Simulation summary

r2SCAN gives PdK2Br4 in P4/mmm, #123 an electronic permittivity by r2SCAN of 3.07.
r2SCAN gives Sn4AuPd2Co in P2/m, #10 a volume of 20 Å³ per atom.
rev-vdW-DF2 gives Tl2O in R-3m a calculated band gap of 0.4 eV.
r2SCAN+D4 gives SbAsO3 in P21/c, #14 (orbitals: As O Sb) a share of Sb p at the bottom of a free layer's empty states of 48 %.
r2SCAN+U+rVV10 gives MoMnI6 in P312, #149 a density of 5.35 g/cm³ and a states at Fermi level of 0.72 per eV per atom.
HSE06 gives LuTl2F5 in Cmcm, #63 a calculated band gap of 4.8 eV.
HSE06 gives Bi3Tm2Tl5Te10 in R-3m, #166 (remark: 4f levels left out) a calculated least direct gap of 0.78 eV.
r2SCAN+D4 predicts that As4S4·2H2O in C2 has a density of 2.79 g/cm³ and an energy above competing phases of 55 meV/atom.
r2SCAN+rVV10 gives Th3Bi4O11I2 in Cm, #8 a magnetic moment of 0.0 μB per atom.
r2SCAN predicts that Fe2MnS4 in Fd-3m, #227 has a magnetic moment of 0.7 μB per atom.
r2SCAN+U+rVV10 gives MnBF6 in P21, #4 a volume of 12 Å³ per atom.
HSE06 gives Ba4As3 in I-43d, #220 a calculated band gap of 0.0 eV.
HSE06 predicts that PdLi2O3 in C2/m, #12 has a calculated band gap of 3.2 eV. Experiment gives PdLi2O3 (C2/m) a band gap of 2.29 eV (UV-vis diffuse reflectance).
r2SCAN+U predicts that Mn5Li4O11 in P-1, #2 has a magnetic moment of 0.1 μB per atom.
rev-vdW-DF2 gives YHCl2 in P63/mmc, #194 a volume of 20 Å³ per atom.
r2SCAN predicts that Co3FeSc3Lu in R-3m, #166 has a formation energy of -0.1 eV per atom.